Computed values

[r2SCAN] rock-salt BiSc: Drude plasma energy = 2.5 eV, rms electron speed at EF = 0.65 ×10⁶ m/s, density of states at the Fermi level for both spins = 0.15 per eV per atom, electron-phonon coupling strength = 0.10, λtr = 0.11, energy below which phonons contribute 50% of the transport coupling constant λtr = 23 meV
[r2SCAN] orthorhombic Ru₂Si in Pnma: Drude plasma frequency in the a direction = 2.9 eV, ħω_p,b = 4.5 eV, plasma frequency ωp along c = 3.4 eV
[r2SCAN] hexagonal Ga₃Ir₂Ti₃ in P6̄2m: Drude plasma energy = 2.1 eV, rms electron speed at EF = 0.33 ×10⁶ m/s, ħω_ln = 17 meV, Allen–Dynes root-mean-square phonon frequency ω2 = 20 meV, λ⟨ω²⟩ = 130 meV², λ-weighted median phonon energy = 17 meV
[PBEsol + SOC] hexagonal Au₅Sr in P6/mmm: Drude plasma frequency in the a direction = 4.2 eV, plasma frequency ωp along c = 6.7 eV
[r2SCAN] orthorhombic RhSiTi in Pnma: Drude plasma energy = 2.7 eV, rms electron speed at EF = 0.22 ×10⁶ m/s, density of states at the Fermi level for both spins = 0.82 per eV per atom, electron-phonon coupling strength = 0.72, λtr = 0.74, energy below which phonons contribute 50% of the transport coupling constant λtr = 19 meV
[r2SCAN] tetragonal Pd₂Si in I4/mmm: Drude plasma energy = 7.1 eV, rms electron speed at EF = 0.96 ×10⁶ m/s, ħω_ln = 15 meV, Allen–Dynes root-mean-square phonon frequency ω2 = 22 meV, λ⟨ω²⟩ = 130 meV², λ-weighted median phonon energy = 13 meV; vs measured: Pd2Si (P-62m): plasma energy 2.8 eV (Drude fit to optical constants)
[r2SCAN] Y3In5 in Cmcm: Drude plasma frequency in the a direction = 3.5 eV, ħω_p,b = 2.8 eV, plasma frequency ωp along c = 3.3 eV
[r2SCAN] tetragonal Nb₅Sb₄ in I4/m: Drude plasma energy = 2.8 eV, rms electron speed at EF = 0.35 ×10⁶ m/s, density of states at the Fermi level for both spins = 0.51 per eV per atom, electron-phonon coupling strength = 0.37, λtr = 0.37, energy below which phonons contribute 50% of the transport coupling constant λtr = 16 meV
[r2SCAN] tetragonal AgMn₂Ti₃ in P4/mmm: Drude plasma energy = 3.5 eV, rms electron speed at EF = 0.37 ×10⁶ m/s, density of states at the Fermi level for both spins = 0.50 per eV per atom, electron-phonon coupling strength = 0.32, λtr = 0.32, energy below which phonons contribute 50% of the transport coupling constant λtr = 22 meV
[PBEsol] monoclinic P₄Zr₇ in C2/m: Drude plasma energy = 2.0 eV, rms electron speed at EF = 0.22 ×10⁶ m/s, density of states at the Fermi level for both spins = 0.59 per eV per atom, electron-phonon coupling strength = 0.38, λtr = 0.39, energy below which phonons contribute 50% of the transport coupling constant λtr = 19 meV
[r2SCAN] orthorhombic Al₂BaIr in Cmcm: Drude plasma energy = 3.6 eV, rms electron speed at EF = 0.56 ×10⁶ m/s, density of states at the Fermi level for both spins = 0.38 per eV per atom, electron-phonon coupling strength = 0.35, λtr = 0.34, energy below which phonons contribute 50% of the transport coupling constant λtr = 12 meV
[r2SCAN] monoclinic Sc₃Se₂Si in C2/c: Drude plasma energy = 3.8 eV, rms electron speed at EF = 0.59 ×10⁶ m/s, density of states at the Fermi level for both spins = 0.32 per eV per atom, electron-phonon coupling strength = 0.21, λtr = 0.26, energy below which phonons contribute 50% of the transport coupling constant λtr = 24 meV
[PBEsol] MnCo4Ge6 in I-42m: ħω_p (majority spin) = 2.1 eV, density of states at the Fermi energy in the majority spin channel = 0.13 per eV per atom, λ (majority spin) = 0.28, transport EPC parameter in the majority spin channel = 0.30, ωp for minority-spin electrons = 1.9 eV, minority-spin density of states at the Fermi level = 0.28 per eV per atom
[r2SCAN] tetragonal GeP in I4mm: Drude plasma frequency in the a direction = 9.8 eV, plasma frequency ωp along c = 3.1 eV
[PBEsol + SOC] B1 CTh: Drude plasma energy = 3.8 eV, rms electron speed at EF = 0.37 ×10⁶ m/s, density of states at the Fermi level for both spins = 0.77 per eV per atom, electron-phonon coupling strength = 0.90, λtr = 1.01, energy below which phonons contribute 50% of the transport coupling constant λtr = 34 meV
[r2SCAN] Zr4AlC2S in P-6m2: Drude plasma energy = 3.0 eV, rms electron speed at EF = 0.50 ×10⁶ m/s, ħω_ln = 22 meV, Allen–Dynes root-mean-square phonon frequency ω2 = 31 meV, λ⟨ω²⟩ = 200 meV², λ-weighted median phonon energy = 22 meV
[r2SCAN] tetragonal Ge₂MgSc₂ in P4/mbm: Drude plasma frequency in the a direction = 2.5 eV, plasma frequency ωp along c = 3.3 eV
[r2SCAN] hexagonal Rh₂SiY in P6₃/mmc: Drude plasma frequency in the a direction = 1.7 eV, plasma frequency ωp along c = 4.9 eV
[PBEsol + SOC] B20 PtAl in P213: Drude plasma energy = 2.5 eV, rms electron speed at EF = 0.45 ×10⁶ m/s, ħω_ln = 16 meV, Allen–Dynes root-mean-square phonon frequency ω2 = 23 meV, λ⟨ω²⟩ = 88 meV², λ-weighted median phonon energy = 13 meV
[r2SCAN] tetragonal CoIn₃ in P4₂/mnm: Drude plasma energy = 2.3 eV, rms electron speed at EF = 0.43 ×10⁶ m/s, density of states at the Fermi level for both spins = 0.22 per eV per atom, electron-phonon coupling strength = 0.20, λtr = 0.20, energy below which phonons contribute 50% of the transport coupling constant λtr = 12 meV
[r2SCAN] hexagonal BHoNi₄ in P6/mmm: Drude plasma frequency in the a direction = 2.9 eV, plasma frequency ωp along c = 4.9 eV
[r2SCAN] hexagonal Hf₆NiSb₂ in P6̄2m: Drude plasma frequency in the a direction = 1.4 eV, plasma frequency ωp along c = 5.4 eV
[r2SCAN] D019 MoRh3 in P63/mmc: Drude plasma energy = 4.9 eV, rms electron speed at EF = 0.39 ×10⁶ m/s, density of states at the Fermi level for both spins = 0.85 per eV per atom, electron-phonon coupling strength = 0.46, λtr = 0.44, energy below which phonons contribute 50% of the transport coupling constant λtr = 22 meV
[r2SCAN] orthorhombic Ta₃W in Immm: Drude plasma energy = 6.8 eV, rms electron speed at EF = 0.61 ×10⁶ m/s, density of states at the Fermi level for both spins = 0.85 per eV per atom, electron-phonon coupling strength = 0.53, λtr = 0.50, energy below which phonons contribute 50% of the transport coupling constant λtr = 16 meV
[PBEsol + SOC] cubic HfPtRuZn in F4̄3m: Drude plasma energy = 2.4 eV, rms electron speed at EF = 0.62 ×10⁶ m/s, density of states at the Fermi level for both spins = 0.09 per eV per atom, electron-phonon coupling strength = 0.06, λtr = 0.06, energy below which phonons contribute 50% of the transport coupling constant λtr = 14 meV
[r2SCAN] monoclinic Al₃Dy₂Si₂ in C2/m: Drude plasma energy = 4.3 eV, rms electron speed at EF = 0.72 ×10⁶ m/s, ħω_ln = 22 meV, Allen–Dynes root-mean-square phonon frequency ω2 = 27 meV, λ⟨ω²⟩ = 210 meV², λ-weighted median phonon energy = 24 meV
[r2SCAN] orthorhombic CaGa₂Mg₅ in Immm: Drude plasma frequency in the a direction = 4.6 eV, ħω_p,b = 4.5 eV, plasma frequency ωp along c = 5.0 eV
[r2SCAN] Nb2CAs MAX phase in P63/mmc: Drude plasma energy = 5.1 eV, rms electron speed at EF = 0.66 ×10⁶ m/s, ħω_ln = 27 meV, Allen–Dynes root-mean-square phonon frequency ω2 = 35 meV, λ⟨ω²⟩ = 540 meV², λ-weighted median phonon energy = 24 meV
[r2SCAN] hexagonal MgNb₃S₆ in P6₃22: Drude plasma energy = 2.4 eV, rms electron speed at EF = 0.36 ×10⁶ m/s, ħω_ln = 22 meV, Allen–Dynes root-mean-square phonon frequency ω2 = 26 meV, λ⟨ω²⟩ = 300 meV², λ-weighted median phonon energy = 19 meV
[PBEsol + SOC] tetragonal Co₂HfSi₂ in I4/mmm: Drude plasma energy = 4.4 eV, rms electron speed at EF = 0.47 ×10⁶ m/s, density of states at the Fermi level for both spins = 0.44 per eV per atom, electron-phonon coupling strength = 0.22, λtr = 0.23, energy below which phonons contribute 50% of the transport coupling constant λtr = 18 meV
[r2SCAN] tetragonal LuSn₂Zn in P4/nmm: Drude plasma energy = 5.6 eV, rms electron speed at EF = 0.85 ×10⁶ m/s, density of states at the Fermi level for both spins = 0.36 per eV per atom, electron-phonon coupling strength = 0.66, λtr = 0.68, energy below which phonons contribute 50% of the transport coupling constant λtr = 8.1 meV
[PBEsol + SOC] hexagonal CuIn₃La₃Pt₂ in P6̄2m: Drude plasma frequency in the a direction = 2.3 eV, plasma frequency ωp along c = 4.7 eV